Simulation summary

1. w-boron nitride (P63mc, No. 186), (11-20) facet, 5.1 Å film: HSE06@PBE calculated smallest valence-to-conduction band gap at the same k-point 5.434 eV; vs experiment: BN (hexagonal (layered), P63/mmc): smallest direct gap 6.42 eV (film, 300 K, photocurrent excitation spectroscopy)
2. orthorhombic YScInN3 (yttrium scandium indium nitride) (Imm2, No. 44), (010) facet, 7.0 Å film: HSE03 calculated smallest valence-to-conduction band gap at the same k-point 2.326 eV
3. BiSbSe3 (R3m), sheet, 2 layers: r²SCAN+D4 calculated smallest valence-to-conduction band gap at the same k-point 0.574 eV
4. clinopyroxene MgGeO3 (C2/c), (001) surface, 10.2 Å film: hybrid DFT (HSE06) calculated smallest valence-to-conduction band gap at the same k-point 4.236 eV; vs experiment: bulk MgGeO3 (Pbca): optical gap 5.68 eV (polycrystal, 295 K, diffuse reflectance)